crystal & symmetry & theory & V/N [A^3/atom] & experiment \\
\hline
Zn6HgCdSe8 & Cm & MACE-MPA-0 (machine-learned potential) & 25.3 & - \\
TaSe2 & P-6m2 & r2SCAN+D3(BJ) & 22.0 & TaSe2 (P63/mmc): volume 21.75 Å³/atom (diffraction) \\
full-Heusler SnNi2Ti & - & r2SCAN & 14.0 & volume 14.11 Å³/atom (diffraction) \\
Zn3CdS3Se & P1 & PBEsol & 21.3 & - \\
MgSiO3 & Cm & PBEsol & 9.9 & MgSiO3 (Pbca): volume 10.40 Å³/atom (diffraction) \\
Al2Sr3Ge4 & C2/m & r2SCAN+D3(BJ) & 24.1 & - \\
CsI4 & P2_1/c & r2SCAN & 49.1 & - \\
Al2Mo3W2 & R-3m & HSE06 & 15.5 & - \\
Co3U2Si & P6_3/mmc & PBEsol & 13.6 & - \\
Ag2Cu7 & C2/m & MACE-MPA-0 (machine-learned potential) & 13.4 & - \\
GaAlAg2S2Te2 & C2 & HSE06 & 25.9 & - \\
alpha-PbO2-type SnO2 & Pbcn & PBEsol & 12.0 & SnO2 (P42/mnm): volume 11.92 Å³/atom (diffraction) \\
TaTiO4 & P2/c & optB88-vdW & 11.3 & - \\
AlInSbAs & P3m1 & r2SCAN & 28.9 & - \\
Co2TiP2 & P-3m1 & r2SCAN & 12.8 & - \\
Al2Hg2MgCa & C2/m & PET-MAD-S 1.6 (machine-learned potential) & 21.5 & - \\